Calculated properties

BaPSe3(010) surface [P21/c, monoclinic], 12.2 Å thick film; hybrid DFT (HSE06); computed bandgap 0.00 eV
Ag3Zn, (111) slab, approximately 9 Å thick; DFT (PBEsol); computed bandgap 0.00 eV
WMoIrCo4Cu [Pm, monoclinic]; DFT (LDA); computed bandgap 0.00 eV
hexagonal close-packed Ir(11-20) surface, 4.1 Å thick film; DFT (LDA); computed bandgap 0.00 eV; vs experimental value: bulk Ir (Fm-3m): band gap 0 eV (a metal, no gap)
cubic AlAs; DFT (PBEsol); computed bandgap 1.34 eV; vs experimental value: band gap 2.2 eV (298 K)
Cu3Au-type MnPt3(111) surface, 4.4 Å thick film; DFT (LDA); computed bandgap 0.00 eV
Sn3PbSe4, free-standing 2D crystal; hybrid DFT (HSE06); computed bandgap 1.33 eV
TiSnS2Se2 [P2/m], sheet, 2 layers; PBE+D3(BJ); computed bandgap 0.00 eV
ZrTiNb2N4(010) surface [C2/m, monoclinic], 6.3 Å thick film; DFT (PBE); computed bandgap 0.00 eV
BiCuSeO [P4/nmm, tetragonal]; LDA+U; computed bandgap 0.38 eV; vs experimental value: band gap 0.82 eV (powder, infrared diffuse reflectance)
ScBiSSeTe, sheet; DFT (r2SCAN); computed bandgap 0.83 eV
NbV4Si3 [I4/mcm, tetragonal]; DFT (PBEsol); computed bandgap 0.00 eV
GaSe [P63/mmc], (10-10) surface, 13.1 Å film; DFT (PBE); computed bandgap 0.00 eV; vs experimental value: bulk GaSe (layered): band gap 2.05 eV
antifluorite Na2S [Fm-3m], (111) surface, 7.5 Å film; LAK; computed bandgap 2.95 eV
FeSi-type RuGe(001) surface, 7.2 Å thick film; hybrid DFT (HSE06); computed bandgap 0.00 eV; vs experimental value: bulk RuGe (B20 cubic, P213): band gap 0.15 eV (ceramic, electrical resistivity)
6R-TaS2 [R3m, rhombohedral], free-standing 2D crystal, number of layers: 1; optB88-vdW; computed bandgap 0.00 eV
PtS2(110) surface [Pa-3, cubic], 10.3 Å thick film; DFT (PBE); computed bandgap 0.00 eV; vs experimental value: bulk PtS2 (P-3m1): band gap 0.95 eV (layer-type structure)
W3MoSe4Te4 [Pm]; PBE+D3(BJ); computed bandgap 0.74 eV
Co(001) surface [Fm-3m, cubic], 19.3 Å thick film; DFT (PBEsol); computed bandgap 0.00 eV; vs experimental value: bulk Co (A1, Fm-3m): band gap 0 eV (metallic, no gap)
3C-SiC [F-43m], (110) surface, 15.4 Å film, hydrogen-capped; DFT (PBEsol); computed bandgap 1.57 eV; vs experimental value: bulk SiC (3C, F-43m): band gap 2.39 eV
ilmenite-type CdTiO3; AM05; computed bandgap 2.99 eV; vs experimental value: CdTiO3 (R-3): band gap 4.0 eV (film, 151.04 nm, UV-Vis transmission)
rhombohedral Bi2Se3, free-standing 2D crystal, 3 monolayers; RPBE; computed bandgap 0.43 eV; vs experimental value: Bi2Se3 (tetradymite-type layered, R-3m): optical gap 0.58 eV (few layers, film, 4 layers, optical absorption)
ferroelectric LiNbO3 [R3c], (11-20) surface, 7.8 Å film; HSE06@PBE; computed bandgap 4.92 eV; vs experimental value: bulk LiNbO3 (R3c): optical gap 3.7 eV (single crystal)
alpha-Fe2O3(0001) surface [R-3c, rhombohedral], 8.8 Å thick film; optB86b-vdW; computed bandgap 0.00 eV; vs experimental value: bulk Fe2O3 (hematite, R-3c): band gap 2.2 eV
HfTiS4 [P2/m], sheet, 2 layers; optB88-vdW; computed bandgap 0.36 eV
Zr3Au4Pb2 [P-62m, hexagonal]; DFT (PBE); computed bandgap 0.00 eV
TaNbAsP(100) surface [Imm2, orthorhombic], 6.7 Å thick film; DFT (LDA); computed bandgap 0.00 eV
Bi5SbTe8Se, free-standing 2D crystal; hybrid DFT (HSE06); computed bandgap 1.19 eV
BiSb3Te4Se2, sheet; hybrid DFT (HSE06); computed bandgap 1.15 eV
Pt2CdSn [P-6m2]; DFT (PBE); computed bandgap 0.00 eV
NiAl [P6/mmm], (10-11) surface, 7.6 Å film; DFT (PBE); computed bandgap 0.00 eV; vs experimental value: bulk NiAl (CsCl structure, Pm-3m): band gap 0 eV (metallic, no gap)
SnGe2(010) surface [Imm2, orthorhombic], 19.3 Å film with H-terminated surfaces; DFT (PBE); computed bandgap 0.00 eV